## rock-salt ScN in Fm-3m
SCAN results
cell volume per atom: 11.3 Å³/atom
expt.: volume = 11.46 Å³/atom (diffraction)

## LiInTe2 in R3m, (0001) plane strained biaxially by -1%
PET-OMat-S+D3(BJ) (machine-learned potential) results
cell volume per atom: 31.3 Å³/atom

## Ta3Nb3C2N4 in Cm, +1% biaxial strain in the (001) plane
PET-OMat-S (machine-learned potential) results
cell volume per atom: 11.1 Å³/atom

## CoPt2Al2 in Imm2
PBEsol results
cell volume per atom: 13.6 Å³/atom

## La2ScTiO6 in P4/mmm, external pressure of 8 GPa
PET-OMat-S (machine-learned potential) results
cell volume per atom: 12.4 Å³/atom

## CaAgZn in C2/m
PET-OMAD-S (machine-learned potential) results
cell volume per atom: 21.1 Å³/atom

## HfZrCN in Cm
SevenNet-l3i5 (machine-learned potential) results
cell volume per atom: 12.4 Å³/atom

## InGa2P3 in P3m1, (11-20) plane strained biaxially by -2.4%
GFN1-xTB (tight binding) results
cell volume per atom: 22.8 Å³/atom

## Hg3S2Te in I4/mmm
MACE-MPA-0 (machine-learned potential) results
cell volume per atom: 24.6 Å³/atom

## Hf2Zr3Ti2N7 in C2/m
SevenNet-0 (machine-learned potential) results
cell volume per atom: 11.4 Å³/atom

## GeSi3O8 in C2, -2% biaxial strain in the (001) plane
rigid-ion Morse (force field) results
cell volume per atom: 13.8 Å³/atom

## cubic BaBiO3 in Fm-3m
PBEsol results
cell volume per atom: 16.6 Å³/atom
expt.: volume = 16.90 Å³/atom (diffraction)

## wurtzite InSb
PBEsol results
cell volume per atom: 34.6 Å³/atom
expt.: InSb (F-43m): volume = 33.85 Å³/atom (diffraction)

## ordered PbS0.5Se0.5 in P3m1
r2SCAN results
cell volume per atom: 29.1 Å³/atom

## Li2RhAl in F-43m, +2.4% strain applied along the [110] axis
PBEsol results
cell volume per atom: 13.2 Å³/atom
expt.: unstrained Li2RhAl (F-43m): volume = 13.57 Å³/atom (diffraction)

## Rb5AuSb2 in R-3m
PBE results
cell volume per atom: 42.5 Å³/atom